First-principles data

Within SevenNet-l3i5 (machine-learned potential), SrInSnH (P3m1, trigonal) is found to have a cell volume per atom of 25.7 A^3/atom.

CuAuS2F2 (P2/c, monoclinic) (2 + 2 superlattice) was studied in r2SCAN+D3(BJ), where its cell volume per atom equals 16.2 A^3/atom.

Within r2SCAN, MoSi2-type Au2Al (I4/mmm) is found to have an electronic density of states near the Fermi level (within about 0.4 eV) of 0.225 states/eV per atom.

Within r2SCAN+D3(BJ), a sheet of Ti2PSe2 is found to have a lattice parameter a of 3.504 Å, a mean nearest-neighbour distance of 2.503 Å and a height difference Δz between the highest and lowest atoms of 5.947 Å.

PdAuIn3 (P2/m, monoclinic) (1 + 1 superlattice) was studied in optB88-vdW (remark: doubtful: it includes the strain energy of another functional's geometry), where its ΔE_f equals -0.23 eV per atom.

Within PET-OMat-S (machine-learned potential), α-cristobalite GeO2 (P41212) is found to have a cell volume per atom of 15.7 A^3/atom. As measured, GeO2 (P42/mnm) has a volume of 9.26 Å³/atom (diffraction).

HfRuGe (P-6m2, hexagonal) was studied in PBEsol, where its electronic density of states near the Fermi level (within about 0.4 eV) equals 0.666 states/eV per atom.

Within LDA, HfAuGeSi (P4/nmm, tetragonal) is found to have an electronic density of states near the Fermi level (within about 0.4 eV) of 0.418 states/eV per atom.